Computed values

LAK predicts that Fe2Mn (I4/mmm) (under uniaxial strain of -4.5% in the [110] direction) has a density of states within about 0.2 eV of the Fermi level of 0.752 states/eV per atom, a mean Fermi velocity of 4.107 10⁵ m/s, a spin polarisation near the Fermi level of -63.37 % and a largest spin moment on one atom of 3.732 μB.
rVV10 gives Sc3RuIr2P3 (Amm2) (+2% biaxial (010) strain at constant perpendicular cell length) a density of states within about 0.2 eV of the Fermi level of 0.525 states/eV per atom.
LDA (VWN) gives iron monosulfide (Pnma) a density of states within about 0.2 eV of the Fermi level of 0.728 states/eV per atom.
DFT-PBEsol predicts that Sr2MnVO6 (P4/mmm) has a density of states within about 0.2 eV of the Fermi level of 0.204 states/eV per atom, a spin polarisation near the Fermi level of -22.51 % and a largest spin moment on one atom of 2.595 μB.
WC gives a two-dimensional crystal of MoReS4 (-0.8% in-plane biaxial strain) a density of states within about 0.2 eV of the Fermi level of 0.518 states/eV per atom.
In experiments on CoPd (phase not stated), the ordered moment is 1.97 μB (for Co, neutron diffraction). WC predicts that CoPd (P4/mmm) has a density of states within about 0.2 eV of the Fermi level of 1.237 states/eV per atom, a mean Fermi velocity of 3.281 10⁵ m/s, a spin polarisation near the Fermi level of -77.92 % and a largest spin moment on one atom of 1.869 μB.
RPBE gives Cs2TaCl6 (Fm-3m) a density of states within about 0.2 eV of the Fermi level of 1.066 states/eV per atom, a shear modulus (Hill average) of 4.02 GPa, a Young's modulus (Hill average) of 10.47 GPa, an elastic constant C11 of 12.93 GPa, an elastic constant C12 of 6.88 GPa and an elastic constant C44 of 4.85 GPa.
SCAN gives LaNi2P2 (I4/mmm) (-1% uniaxial strain along [110]) (remark: doubtful: it relaxed to a cell whose proportions differ from the given one's by over 8%) a density of states within about 0.2 eV of the Fermi level of 0.597 states/eV per atom, an energy relative to the unstrained cell of 0.511 meV/atom and a uniaxial stress, positive in tension of -1.243 GPa.
DFT-PBE predicts that ordered Si0.5Sn0.5 (I-4m2) (under 1.5 GPa pressure) has a density of states within about 0.2 eV of the Fermi level of 0.406 states/eV per atom and a mean Fermi velocity of 12.33 10⁵ m/s.
When FeCl2 (CdCl2 type, R-3m) is measured, the ordered moment is 4.5 μB (for Fe, extrapolated to 0 K). r2SCAN+rVV10 gives 1T-iron dichloride (initial space group C2/m) a density of states within about 0.2 eV of the Fermi level of 0.698 states/eV per atom, a mean Fermi velocity of 1.665 10⁵ m/s, a spin polarisation near the Fermi level of -100 % and a largest spin moment on one atom of 3.608 μB.
Experiment gives La2NiTiO6 (P21/c) at ambient pressure an ordered moment of 2.05 μB (for Ni, 1.5 K, neutron powder diffraction). PBE+U gives La2NiTiO6 (P4/mmm) (under 6 GPa pressure) a density of states within about 0.2 eV of the Fermi level of 0.032 states/eV per atom, a spin polarisation near the Fermi level of 47.11 % and a largest spin moment on one atom of 1.804 μB.
rev-vdW-DF2 predicts that gold dioxide (Fmmm) (+1.5% isotropic strain within the (001) plane) has a density of states within about 0.2 eV of the Fermi level of 0.816 states/eV per atom, a mean Fermi velocity of 2.371 10⁵ m/s, an energy relative to the unstrained cell of 3.528 meV/atom and a mean in-plane stress, positive in tension of 2.450 GPa.